tetragonal ZnRh₅W₄ in P4/mmm, tetragonal / r2SCAN meta-GGA / lattice parameter a 2.758 Å / lattice parameter c 18.89 Å
hexagonal Ni₃Sc₂Si in P6₃/mmc, hexagonal / DFT-LDA / N(E) within ~0.4 eV of EF 0.626 states/eV per atom
RuPtCuAl in Pmmm / r2SCAN meta-GGA / crystal density 12.05 g/cm³ / avg. NN distance rNN 2.585 Å / avg. distance from Pt to its 12 NNs 2.699 Å / avg. distance from Ru to its 12 NNs 2.699 Å
orthorhombic AgHfSc in Pnma, orthorhombic, (001)-oriented surface, 18.1 Å slab / WC / N(E) within ~0.2 eV of EF 1.525 states/eV per atom
tetragonal Rh₂MnTi₃ in P4/mmm, tetragonal, Ti-site Zr (Zr_Ti) (14-fold site), substituted fraction x = 1/12 / r2SCAN meta-GGA / N(E) within ~0.4 eV of EF 0.697 states/eV per atom
monoclinic RuLa₂Ca in C2/m, monoclinic, (100)-oriented surface, 6.3 Å slab / r2SCAN meta-GGA / avg. NN distance rNN 2.874 Å / height difference between the highest and lowest nuclei in the film 3.973 Å / separation of the closest pair of atoms 2.663 Å
BaCaZn in P4/nmm, (110) surface, 10.9 Å film / HSEsol (remark: doubtful: it includes the strain energy of another functional's geometry) / surface energy σ 0.47 J m⁻²
monoclinic Sb₄STe₅ in C2/m, monoclinic / PET-MAD-S 1.6+D3(BJ) (machine-learned potential) / lowest zone-center optical phonon frequency (negative if imaginary) -42.08 1/cm
trigonal MoWSe₃Te in P3̄m1, trigonal, Te-site I (I_Te), substituted fraction x = 1/8 / TM (remark: doubtful: it includes the strain energy of another functional's geometry) / energy of substitution 1.09 eV
hexagonal Al₂Zr₆P in P6̄2m, hexagonal, (101̄0)-oriented surface, 6.5 Å slab / DFT (PBEsol) / N(E) within ~0.2 eV of EF 1.354 states/eV per atom
orthorhombic BiSn₃Au₆ in Cmc2₁, orthorhombic, (100)-oriented surface, 9.3 Å slab / HLE17 / vacuum work function 4.78 eV
monoclinic TaLuO₄ in C2/m, monoclinic, (110)-oriented surface, 11.3 Å slab / HSE06 hybrid DFT / ionization potential 7.56 eV
HfAg3S4 in P-43m, Zr substituting for Hf, 1 in 4 / DFT (PBEsol) / energy of substitution 0.01 eV
Ga2AlNP2 in I-4m2, (100) surface, 5.5 Å film / HSE06 hybrid DFT / ionization potential 5.53 eV
tetragonal MoLa₂O₅ in I4/m, tetragonal, Mo-site Sb (Sb_Mo), substituted fraction x = 1/4 / TASK (remark: doubtful: the moment doesn't fit the electron count, so bands are partly filled on this k-mesh) / total magnetization of the cell 1.796 μB / largest atomic spin magnetic moment 0.425 μB
cubic Al₂RhIr in Fm3̄m, cubic / r2SCAN+SOC / calculated VBM–CBM gap 0.00 eV
L12 Co₃Ti in Pm3̄m, cubic, Ti-site Ge (Ge_Ti), Ge doping level: 25% / PBEsol+DMFT / largest persistent d-electron local moment in the paramagnet 0.393 μB / largest instantaneous d-shell moment m_inst 1.609 μB
tetragonal Rh₂CaP₂ in I4/mmm, tetragonal, P-site As (As_P), As doping level: 25% / r2SCAN meta-GGA / N(E) within ~0.4 eV of EF 0.539 states/eV per atom
monoclinic SnThRb₂S₄ in P2/m, monoclinic, neutral Rb vacancy (V_Rb) (site 1 of 2), 32-atom supercell, elemental reference states / r2SCAN+D3(BJ) / ΔEf 2.85 eV
tetragonal ZnMg₅ in P4/mmm, tetragonal, (110)-oriented surface, 8.9 Å slab / DFT (PBEsol) / N(E) within ~0.2 eV of EF 0.404 states/eV per atom
orthorhombic Nb₂TiSi₆ in C222, orthorhombic / r2SCAN meta-GGA / N(E) within ~0.4 eV of EF 0.268 states/eV per atom / shear modulus (VRH average) 144.2 GPa / Hill Young's modulus EH 338.6 GPa / Poisson's ratio from the Hill-averaged bulk and shear moduli 0.174 / longitudinal sound speed in the polycrystalline material 8.411 km s⁻¹ / vt (polycrystal) 5.285 km s⁻¹
CaAg2ZnF8 in C2/m, (010) surface, 10.3 Å film / r2SCAN meta-GGA / vacuum work function 7.32 eV
tetragonal Pd₃FeTi₄ in P4/mmm, tetragonal, (110)-oriented surface, 10.0 Å slab / PET-OMat-S (machine-learned potential) / surface energy σ 1.69 J m⁻²
monoclinic W₈PbTa₇ in C2/m, monoclinic, distant pair / HSE06 hybrid DFT / N(E) within ~0.4 eV of EF 0.530 states/eV per atom
rhombohedral WV₆O₁₂ in R3̄, rhombohedral, neutral interstitial O (Oᵢ), 38-atom supercell, elemental reference states / DFT-LDA (remark: doubtful: it includes the strain energy of another functional's geometry) / ΔEf -3.12 eV
orthorhombic Ni₄CuRh₃ in Cmmm, orthorhombic / DFT (PBEsol) / N(E) within ~0.4 eV of EF 1.628 states/eV per atom / spin polarization ratio near the Fermi energy -6.68 % / largest atomic spin magnetic moment 0.262 μB / ΔE_mix vs. Cmmm Rh₃Ni₅ and Cmmm Rh₃Cu₅ -6.329 meV/atom
orthorhombic NbTaGe in Pnma, orthorhombic, (001)-oriented surface, 12.7 Å slab / HSE03 / vacuum work function 4.22 eV
VTc in Pm-3m / DFT (PBEsol) / N(E) within ~0.4 eV of EF 0.561 states/eV per atom
Ni6Co2Cu3Al in Immm / MACE-MPA-0 (machine-learned potential) / shear modulus (VRH average) 76.21 GPa / Hill Young's modulus EH 199.3 GPa / Γ-point frequency of the computational cell's topmost phonon branch 320.2 1/cm / ΔE_mix vs. Immm Ni₆Cu₅Al and Immm Ni₆Co₅Al 21.24 meV/atom / Poisson's ratio from the Hill-averaged bulk and shear moduli 0.308 / longitudinal sound speed in the polycrystalline material 5.716 km s⁻¹
cubic CaSiO₃ perovskite in Pm3̄m, cubic / HISS / average volume per atom 9.0 A^3/atom; vs observed: CaSiO3 (P-1): volume 12.56 Å³/atom (diffraction)
monoclinic MoHfSb₄ in Cm, monoclinic, neutral interstitial Sb (Sbᵢ), 48-atom supercell, elemental reference states / r2SCAN+D3(BJ) / ΔEf 4.18 eV
monoclinic AlAgSTe in Cc, monoclinic / r2SCAN meta-GGA / formation energy -0.65 eV per atom